formula  symmetry  system  observed  functional  volume [Å³/atom]
B2 AgCd  -  -  volume = 18.46 Å³/atom (diffraction)  GGA-PBE  19.4
trigonal ordered MoSe₁.₅Te₀.₅  P3m1  (0001) plane strained biaxially by -0.8%  -  PBE+D3(BJ)  20.5
hexagonal NbTi₆Sc  P-6m2  -  -  GGA-PBEsol  17.5
tetragonal ordered PbS₀.₅Se₀.₅  P4/nmm  uniaxial strain ε = -1.6% along [001]  -  r²SCAN  27.8
orthorhombic VNiTl₂O₄  Imma  -  -  PBE+U  13.8
MnP-type nickel monosilicide  -  (010) plane strained biaxially by -2%  unstrained NiSi (Pnma): volume = 12.15 Å³/atom (diffraction)  DFT-LDA  11.3
ideal beta-cristobalite silicon dioxide  -  -  volume = 15.04 Å³/atom (diffraction)  Tersoff (force field)  18.2
CrTi4NbN6  P-3m1  -  -  GGA-PBEsol  9.3
orthorhombic cobalt(II) selenide  Cmcm  (001) plane strained biaxially by +1%  unstrained CoSe (P63/mmc): volume = 15.12 Å³/atom (diffraction)  MACE-MPA-0 (machine-learned potential)  15.2
YInP2  P4/mmm  -  -  GGA-PBEsol  21.7
hexagonal Ni₃La₇  P6₃mc  (10-10) plane strained biaxially by +1%  unstrained Ni3La7 (P63mc): volume = 28.83 Å³/atom (diffraction)  MACE-MPA-0 (machine-learned potential)  28.9
tetragonal ZnCd₂Pt  P4/mmm  -  -  SevenNet-l3i5 (machine-learned potential)  18.3
hexagonal PbCdMg₁₀  P-62m  -  -  GGA-PBEsol  22.5
trigonal Al₃YN₄  P3m1  -  -  PET-OMat-S+D3(BJ) (machine-learned potential)  12.1
alpha-tin  Fd-3m  -  volume = 34.19 Å³/atom (diffraction)  GFN1-xTB (tight binding)  34.4
trigonal ordered Sc₀.₅Ga₀.₅N  P3m1  -  -  GGA-PBE  13.2